Calculated properties

Sr2SnO in Cmcm was studied in HSEsol, where its volume per atom equals 25.5 A^3/atom. Within DFT-PBEsol, garnet-type Ca$_{3}$Ga$_{2}$Ge$_{3}$O$_{12}$ is found to have a volume per atom of 11.5 A^3/atom. When it is measured, the volume is 11.51 Å³/atom (300 K, diffraction). orthorhombic AsSeSi in #52 was studied in HSE06+D3, where its volume per atom equals 23.8 A^3/atom. Within DFT (r2SCAN), orthorhombic Ge$_{6}$RhY$_{2}$ in #64 is found to have a volume per atom of 19.7 A^3/atom. monoclinic S$_{5}$Sn$_{2}$Tl$_{2}$ in #15 was studied in r2SCAN+rVV10, where its volume per atom equals 26.0 A^3/atom. When it is measured, the volume is 25.97 Å³/atom (diffraction). orthorhombic N$_{2}$SiTi in #51 was studied in DFT (r2SCAN), where its volume per atom equals 9.7 A^3/atom. Within DFT (r2SCAN), trigonal Ag$_{2}$ClS$_{2}$Sc in #164 is found to have a volume per atom of 22.3 A^3/atom. Within r2SCAN+U+rVV10, monoclinic Cl$_{2}$Co$_{3}$O$_{10}$Si$_{4}$ in #12 is found to have a volume per atom of 12.1 A^3/atom. tetragonal LaPd$_{4}$S$_{8}$Th in #82 was studied in r2SCAN+rVV10, where its volume per atom equals 20.2 A^3/atom. Within r2SCAN+U+rVV10, monoclinic Ni$_{5}$O$_{6}$ in #8 is found to have a volume per atom of 9.1 A^3/atom. Within hybrid DFT (HSE06), cubic CRu$_{3}$Zr in #221 is found to have a volume per atom of 13.2 A^3/atom. Within DFT-PBEsol, KBaPt3AuTl2In2 in Pm is found to have a volume per atom of 24.6 A^3/atom. Sc2Ti3C4 in C2/m was studied in DFT (r2SCAN), where its volume per atom equals 12.3 A^3/atom. Within HSEsol, tetragonal Al$_{2}$CdH$_{4}$P$_{4}$ in #82 is found to have a volume per atom of 17.5 A^3/atom. rhombohedral O$_{3}$OsTi in #148 was studied in r2SCAN+U+rVV10, where its volume per atom equals 10.4 A^3/atom. Within DFT (r2SCAN), monoclinic AlPt$_{5}$Zr in #12 is found to have a volume per atom of 15.7 A^3/atom.